Q: What does PBEsol give for BiSO (I4/mmm)?
A: The cell volume per atom is 18.5 Å³/atom.

Q: What does WC give for MgAgAs-type TiPtGe (+0.75% axial strain in the [110] direction)?
A: The cell volume per atom is 17.4 Å³/atom.

Task: estimate the r2SCAN result for MnP-type NiSi (Pnma).
Answer: cell volume per atom 11.9 Å³/atom
Experimentally, NiSi (Pnma) has a volume of 12.15 Å³/atom (diffraction).

Task: estimate the PET-MAD-S 1.6 (machine-learned potential) result for K2PbGeBr6 (R3).
Answer: cell volume per atom 35.6 Å³/atom